DFT results

Pd [Fm-3m], (110) surface, 11.0 Å film; DFT (PBEsol); work function 4.86 eV; vs experimental value: work function 5.13 eV ((110) face, Experiment quoted from Yagi et al.)
(001) W2MoSi6 surface [C222, #21], t_film = 6.6 Å; DFT (PBEsol); work function 4.39 eV
(010) HfPtSi2 surface [Pmc21, #26], t_film = 6.8 Å; DFT (r2SCAN); work function 3.46 eV
(001) cadmium surface [I4/mmm, #139], t_film = 7.2 Å; DFT (PBEsol); work function 4.03 eV; vs experimental value: Cd (P63/mmc): work function 4.1 eV (value at 0 K)
platinum, (111)-oriented film, approximately 14 Å thick, with Cu on the outermost Pt sites; DFT (PBEsol); work function 4.85 eV
(001) silver surface, t_film = 10.1 Å; DFT (LDA); work function 4.70 eV; vs experimental value: work function 4.64 eV (fcc, single crystal, (001) face)
MgTiAgTl, (110)-oriented film, approximately 10 Å thick, with Pb on the outermost Tl sites; DFT (PBE); work function 3.98 eV
(110) molybdenum monocarbide surface [F-43m, #216], t_film = 8.2 Å; DFT (PBE); work function 4.93 eV; vs experimental value: MoC (phase not stated): work function 3.8 eV
Pt2Ni, (0001) film, about 13 Å thick ({111} on the underlying cubic axes), with Ir for the outermost Pt; DFT (PBEsol); work function 5.66 eV
(111) Sr2CoH6 surface [Fm-3m, #225], t_film = 17.2 Å; DFT (PBE); work function 1.28 eV
SnMoS4 [Cm, #8], ultrathin sheet, 2L; DFT (LDA); work function 6.00 eV
boron nitride, (110)-oriented film, approximately 8 Å thick, with In on the outermost B sites; DFT (PBEsol); work function 3.97 eV
MoReS4 [C2/m], sheet, 1 layer; PBE+D3(BJ); work function 4.48 eV
NbMoSe4 [Cm, #8], ultrathin sheet, 2L; rev-vdW-DF2; work function 5.75 eV
Si5C [Imm2], (100) surface, 7.1 Å film; DFT (PBE); work function 4.92 eV
(11-20) MnCo surface [P-6m2, #187], t_film = 8.5 Å; DFT (LDA) (remark: doubtful); work function 4.72 eV
AuSn2 [I4/mmm], (001) surface, 6.5 Å film; DFT (PBEsol); work function 4.45 eV
(11-20) SrAu2 surface [P6/mmm, #191], t_film = 4.8 Å; r2SCAN+rVV10; work function 4.39 eV
Ni2GeSi [Pmm2], (110) surface, 4.5 Å film; DFT (LDA); work function 4.86 eV
InTiAs2 [P3m1], (11-20) surface, 4.2 Å film; DFT (PBEsol); work function 4.87 eV
(001) B20 ruthenium monosilicide surface, t_film = 7.1 Å; DFT (r2SCAN); work function 4.70 eV
TiPdSi2 [P21/m], (010) surface, 3.5 Å film; BLYP; work function 4.01 eV
GaCo, (110)-oriented film, approximately 12 Å thick, with Al on the outermost Ga sites; DFT (PBE); work function 4.86 eV
(010) VMoH surface [Cm, #8], t_film = 4.7 Å; DFT (PBE); work function 3.91 eV